DFT results

We ran r2SCAN on rhombohedral CaCu₄Bi₂ (R3̄m) (remark: without LO-TO splitting) and found that its highest phonon wavenumber at q = 0 (without LO–TO splitting) is 168 1/cm.

When orthorhombic Ba₂PdO₄ (Cmmm) is calculated with WC (remark: without LO-TO splitting), the highest phonon wavenumber at q = 0 (without LO–TO splitting) is 477 1/cm.

We ran GAM on orthorhombic Rb₄AuBr₃ (Cmmm) (remark: without LO-TO splitting) and found that its highest phonon wavenumber at q = 0 (without LO–TO splitting) is 89 1/cm.

When HfZr2Co3Zn3In3 (Imm2) (+1.5% biaxial strain in the (001) plane, other dimensions held) is calculated with PBEsol (remark: without LO-TO splitting), the highest phonon wavenumber at q = 0 (without LO–TO splitting) is 220 1/cm.

When orthorhombic SnSe₂ (C222₁) is calculated with PBEsol (remark: without LO-TO splitting), the highest phonon wavenumber at q = 0 (without LO–TO splitting) is 244 1/cm.

When rhombohedral NbS₂ (R3̄m) (at 1.5 GPa) is calculated with HSE06+D3(BJ) (remark: without LO-TO splitting), the highest phonon wavenumber at q = 0 (without LO–TO splitting) is 439 1/cm. As measured, NbS2 (3-layer polytype, R3m) at ambient pressure has a highest zone-centre phonon of 450 cm⁻¹ (Raman spectroscopy).

We ran LDA on trigonal Al₂CF₂ (P3̄m1) (remark: without LO-TO splitting) and found that its highest phonon wavenumber at q = 0 (without LO–TO splitting) is 793 1/cm.

We ran PET-OMAD-S (machine-learned potential) on NiAs-type SnCu (+4.5% shear strain between [0001] and [11-20]) (remark: without LO-TO splitting) and found that its highest phonon wavenumber at q = 0 (without LO–TO splitting) is 234 1/cm.

We ran PBEsol on hexagonal diamond Si (P63/mmc) (-2% biaxial strain in the (11-20) plane) (remark: without LO-TO splitting) and found that its highest phonon wavenumber at q = 0 (without LO–TO splitting) is 516 1/cm. As measured, unstrained Si (4-layer polytype, P63/mmc) has a highest zone-centre phonon of 516 cm⁻¹ (powder, Raman at room temperature).

When tetragonal Ga₄CO₄ (I4̄) is calculated with PBEsol (remark: without LO-TO splitting), the highest phonon wavenumber at q = 0 (without LO–TO splitting) is 760 1/cm.

We ran MACE-MPA-0 (machine-learned potential) on orthorhombic RhGeO₄ (Cmmm) (+1% uniaxial strain along [010]) (remark: without LO-TO splitting) and found that its highest phonon wavenumber at q = 0 (without LO–TO splitting) is 663 1/cm.

We ran HSE06 on TaPt5 (Cmmm) (at 8 GPa) (remark: without LO-TO splitting) and found that its highest phonon wavenumber at q = 0 (without LO–TO splitting) is 195 1/cm.